DFT results

formula  space group  system  method  remark  result  lab value
orthorhombic ZnGeN2  Pna2_1  Zn-site Cu, 1 in 8  HSE  doubtful  calculated maximum gap around the Fermi energy 1.994 eV  undoped ZnGeN2 (orthorhombic, Pna21): band gap 3.3 eV (direct)
Al2SSe2  I4_1md  S-site Sb, 1 in 6  DD-PBE0  doubtful  calculated maximum gap around the Fermi energy 2.081 eV  -
YLuGe2O7  C2  neutral O vacancy defect (site 2 of 4), 33-atom cell  GGA-PBEsol  -  calculated maximum gap around the Fermi energy 3.091 eV; calculated E_LUMO − E_HOMO 3.091 eV  -
HfZr2Ni4Bi4  Fmm2  neutral Bi vacancy defect (8-fold site), 33-atom cell  HISS  doubtful  calculated maximum gap around the Fermi energy 0.290 eV  -
stannite Cu2ZnGeSe4  I-42m  -  HSEsol  doubtful  calculated maximum gap around the Fermi energy 0.750 eV  Cu2ZnGeSe4 (tetragonal): band gap 1.63 eV
CsBiO2  C2/c  neutral O vacancy defect, 32-atom cell  HISS  -  calculated maximum gap around the Fermi energy 1.930 eV; calculated E_LUMO − E_HOMO 1.930 eV  -
ZnBF5  C2/c  Zn-site Hg, 1 in 4  DFT-LDA  -  calculated maximum gap around the Fermi energy 3.925 eV; calculated E_LUMO − E_HOMO 3.925 eV  -
CuInSiSe4  I-4  Si-site Ga, 1 in 5  r2SCAN+D4  -  calculated maximum gap around the Fermi energy 1.487 eV; calculated E_LUMO − E_HOMO 0.000 eV  -
quadruple perovskite CaCu3Mn4O12  -  neutral Cu vacancy defect, 40-atom cell  HSE  doubtful  calculated maximum gap around the Fermi energy 0.764 eV; calculated E_LUMO − E_HOMO 0.764 eV; total spin moment m_s of the cell 21 Bohr magnetons; maximum atom-resolved spin moment 2.940 Bohr magnetons  -
In3Ga4AlN8  Pm  -  HSE  -  calculated maximum gap around the Fermi energy 1.942 eV; calculated E_LUMO − E_HOMO 1.942 eV  -
Na2TlInS4  P2/m  Tl-site Zn, 1 in 4  HSE  -  calculated maximum gap around the Fermi energy 1.611 eV; calculated E_LUMO − E_HOMO 0.000 eV  -
sillimanite (Al2SiO5)  -  Si-site Fe, 1 in 4  r2SCAN+rVV10  doubtful  calculated maximum gap around the Fermi energy 2.055 eV  undoped Al2SiO5 (Pnma): band gap 9.1 eV (single crystal, XPS valence edge plus core-level electron energy loss onset)
Cs2InCl5  I4mm  -  evGW0@r2SCAN  -  calculated maximum gap around the Fermi energy 6.799 eV; calculated E_LUMO − E_HOMO 6.799 eV  -
HgZn4SSe4  R3m  P substituting for Se (site 1 of 4), 1 in 12  HSE  doubtful: the k-mesh, or the interpolation on it, may be too coarse  calculated maximum gap around the Fermi energy 1.284 eV  -
Li2MnSnSe4  I-4  neutral Se vacancy defect, 32-atom cell  HSE  -  calculated maximum gap around the Fermi energy 2.197 eV; calculated E_LUMO − E_HOMO 2.197 eV; total spin moment m_s of the cell 0.000 Bohr magnetons; maximum atom-resolved spin moment 4.495 Bohr magnetons  undoped Li2MnSnSe4 (orthorhombic): band gap 2.03 eV
beta-SrCN2  R-3m  Ge substituting for N, 1 in 16  N12-SX  -  calculated maximum gap around the Fermi energy 2.141 eV; calculated E_LUMO − E_HOMO 0.000 eV; total spin moment m_s of the cell 1 Bohr magnetons; maximum atom-resolved spin moment 0.330 Bohr magnetons  -
kutnohorite CaMnC2O6  -  Ca-site La, 1 in 4  HSEsol  -  calculated maximum gap around the Fermi energy 4.443 eV; calculated E_LUMO − E_HOMO 0.000 eV; total spin moment m_s of the cell 19 Bohr magnetons; maximum atom-resolved spin moment 4.563 Bohr magnetons  -
TlCu2InCl6  R-3  In-site Ti, 1 in 4  DD-RSH-CAM  doubtful  calculated maximum gap around the Fermi energy 5.038 eV; calculated E_LUMO − E_HOMO 5.038 eV  -
Fr2RbLuF6  Fm-3m  O substituting for F, 1 in 18  HISS  -  calculated maximum gap around the Fermi energy 4.984 eV; calculated E_LUMO − E_HOMO 4.984 eV; total spin moment m_s of the cell 1 Bohr magnetons; maximum atom-resolved spin moment 0.885 Bohr magnetons  -
Al2NP  P3m1  P-site Se (site 2 of 2), 1 in 8  HSE  -  calculated maximum gap around the Fermi energy 0.649 eV; calculated E_LUMO − E_HOMO 0.000 eV  -
Cd3SSe2  P31m  Se-site Te (site 2 of 2), 1 in 12  GGA-PBEsol  -  calculated maximum gap around the Fermi energy 0.661 eV; calculated E_LUMO − E_HOMO 0.661 eV  -
HfS3  P21/m  Mg substituting for Hf, 25% Mg  DSH  doubtful: the cells may be in different spin or electronic states, so their differences needn't come from the stated change  calculated maximum gap around the Fermi energy 2.546 eV; calculated E_LUMO − E_HOMO 2.546 eV  undoped HfS3 (ZrSe3 type, P21/m): optical gap 2.8 eV (optical absorption)
SrCa3Hf4O12  Pm  -  DSH  -  calculated maximum gap around the Fermi energy 7.539 eV; calculated E_LUMO − E_HOMO 7.539 eV  -
AlN  F-43m  Ni substituting for Al, 1 in 27  BLYP+U  -  calculated maximum gap around the Fermi energy 1.661 eV; calculated E_LUMO − E_HOMO 1.433 eV  undoped AlN (zincblende, F-43m): band gap 5.34 eV
Cd7HgS6Se2  P3m1  Se-site P (next to 4 Cd), 1 in 6  HSE  doubtful: the run may have ended in a false, metastable or unconverged electronic or spin state  calculated maximum gap around the Fermi energy 1.088 eV; calculated E_LUMO − E_HOMO 0.000 eV; total spin moment m_s of the cell 0.000 Bohr magnetons; maximum atom-resolved spin moment 0.034 Bohr magnetons  -
Ba3SiO5  I4/mcm  -  HSEsol  -  calculated maximum gap around the Fermi energy 4.893 eV; calculated E_LUMO − E_HOMO 4.893 eV  -
MgCu2SiSe4  Pmn2_1  Si-site Bi, 1 in 4  rev-vdW-DF2  -  calculated maximum gap around the Fermi energy 0.941 eV; calculated E_LUMO − E_HOMO 0.000 eV  -
Sr2InSbO6  C2/m  neutral Sr vacancy, 30-atom cell  DSH  doubtful: the run may have ended in a false, metastable or unconverged electronic or spin state  calculated maximum gap around the Fermi energy 1.687 eV; calculated E_LUMO − E_HOMO 0.000 eV; maximum atom-resolved spin moment 0.832 Bohr magnetons  undoped Sr2InSbO6 (P21/c): band gap 4.2 eV (powder, diffuse reflectance)
Ga5Al3As4Sb4  Cm  Sb-site Bi (site 1 of 4), 1 in 8  r2SCAN0  -  calculated maximum gap around the Fermi energy 1.506 eV; calculated E_LUMO − E_HOMO 1.506 eV  -
Cd8S3Se3Te2  Pm  neutral S on the Te site (site 2 of 2), 32-atom cell  r2SCAN+D4  -  calculated maximum gap around the Fermi energy 1.007 eV; calculated E_LUMO − E_HOMO 1.007 eV  -
KPdH  Cmcm  neutral K vacancy defect, 36-atom cell  optB88-vdW  doubtful: the moment doesn't fit the electron count, so bands are partly filled on this k-mesh  calculated maximum gap around the Fermi energy 1.121 eV; calculated E_LUMO − E_HOMO 0.000 eV  -
K2NaCrF6  Fm-3m  neutral native F interstitial, 30-atom cell  GGA-PBEsol  doubtful  calculated maximum gap around the Fermi energy 1.162 eV  -